C4H7NO4 (C2/c): theory against experiment

Volume: calculated: r2SCAN+rVV10 7.94 Å³/atom | measured: 8.40 Å³/atom (293 K, diffraction)